Measurements on GaBr3 (phase not stated) find a formation enthalpy of -1 eV/atom (298 K). We ran BEEF-vdW, with its ensemble's spread on GaBr3 (gallium bromide) [P21/c, #14] and found that its formation energy is -0.85 eV/atom.
We ran r2SCAN0 on chalcopyrite CdSnAs2 and found that its elastic constant C33 is 84.3 GPa, its elastic constant C44 is 40.2 GPa and its elastic constant C66 is 38.2 GPa.
As measured, Be3Al2Si6O18 (P6/mcc) has a band gap of 8.9 eV (single crystal, 300 K, estimate from VUV reflection and luminescence excitation spectra). When Be3Al2Si6O18 [P6/mcc] (on the r2SCAN structure) is calculated with G0W0@r2SCAN, the theoretical band gap is 8.97 eV.
As measured, NbN (phase not stated) has a formation enthalpy of -59 kcal/mol (298 K). When NbN [Fm-3m] is calculated with r2SCANh, the formation energy is -1.10 eV/atom.
When half-Heusler ZrCoSb [F-43m] is calculated with OFR2, the volume is 18.4 Å³/atom.
When Na2W2O7 (sodium tungsten oxide) [Cmce, #64] is calculated with DFT-r2SCAN, the cohesive energy is 5.79 eV per atom.
In experiments on LiI (Fm-3m), the formation enthalpy is -271 kJ/mol (cubic). We ran BLYP on LiI (lithium iodide) [Fm-3m, #225] and found that its formation energy is -1.26 eV/atom.
When intermetallic TmAu2 [I4/mmm, #139] is calculated with MACE-MPA-0 (a learned potential that was trained on PBE), at its own relaxed structure and not DFT's, the formation energy is -0.89 eV/atom.
Experimentally, MnTiO3 (R-3) has a volume of 10.89 Å³/atom (diffraction). When ilmenite-type MnTiO3 is calculated with rev-vdW-DF2, the volume is 10.7 Å³/atom.
Experimentally, Al2O3 (R-3c) has an electronic permittivity of 3.1 (single crystal, 300 K). We ran HSEsol on alpha-Al2O3 [R-3c, #167] and found that its electronic permittivity is 3.05.
Measurements on Y2Fe14B (P42/mnm) find an ordered moment of 2.8 μB (for Fe, 8j2 site, neutron diffraction). We ran RPBE on Y2Fe14B (yttrium iron boride) [P42/mnm, #136] and found that its spin moment of Y is 0.27 μB, its spin moment of Fe is 2.79 μB and its spin moment of B is 0.17 μB.
We ran DFT-HSE06 on scheelite-type BaWO4 [I41/a, #88] and found that its theoretical band gap is 6.41 eV.
Experimentally, CoTa2O6 (P42/mnm) has a = 4.73, c = 9.16 Å (trirutile). We ran HSEsol on CoTa2O6 (cobalt tantalum oxide) [P42/mnm, #136] and found that its lattice constant a is 4.714 Å and its lattice constant c is 9.074 Å.
In the lab, Zr3Au (Pm-3n) shows a volume of 20.64 Å³/atom (diffraction). We ran optB88-vdW on A15 Zr3Au and found that its volume is 20.9 Å³/atom.
When CoSb2O6 [P42/mnm, #136] is calculated with AM05 (remark: in its own antiferromagnetic order), the magnetic moment is 0.00 μB/atom.
When pyrochlore Nd2Zr2O7 is calculated with DFT-HSE06 (remark: 4f levels left out), the theoretical band gap is 5.20 eV.
When intermetallic HoAu3 [Pmmn, #59] is calculated with vdW-DF-cx, the formation energy is -0.77 eV/atom.
Experiment gives Pd3Sn (Pm-3m) a volume of 15.71 Å³/atom (diffraction). We ran rev-vdW-DF2 on atokite (Pd3Sn) and found that its volume is 16.1 Å³/atom.
In experiments on TlI (Pm-3m), the zone-centre TO phonon is 52 cm⁻¹ (CsCl type). When cubic TlI is calculated with DFT-PBE (remark: too near zero to be told from an imaginary frequency), the TO phonon at Γ is 12.4 cm⁻¹.
We ran vdW-DF-cx on Cr2GaC (chromium gallium carbide) [P63/mmc, #194] and found that its isotropic shear modulus is 125 GPa, its isotropic Young's modulus is 307 GPa, its isotropic Poisson's ratio is 0.225, its elastic constant C11 is 333 GPa, its elastic constant C12 is 81.4 GPa and its elastic constant C13 is 127 GPa.
In experiments on CeSn3 (Pm-3m), the bulk modulus is 55 GPa. When intermetallic CeSn3 [Pm-3m, #221] is calculated with vdW-DF-cx, the bulk modulus is 67 GPa.
Experiment gives Ti5Si3 (P63/mcm) a volume of 15.57 Å³/atom (diffraction). We ran r2SCAN+D4 on D88 Ti5Si3 and found that its volume is 15.2 Å³/atom.
Experimentally, NaSb (P21/c) has a = 6.8, b = 6.34, c = 12.48 Å (experimental cell quoted from Crystal Structures 1, on the paper's own axes). We ran r2SCAN+D4 on NaSb (sodium antimonide) [P21/c, #14] and found that its lattice constant a is 6.746 Å, its lattice constant b is 6.312 Å, its lattice constant c is 12.401 Å and its cell angle β is 117.06 degrees.
In the lab, Te (P3121) shows a band gap of 0.33 eV. We ran CAM-B3LYP on trigonal Te [P3121] (on the r2SCAN+rVV10 structure) and found that its theoretical least direct gap is 2.90 eV.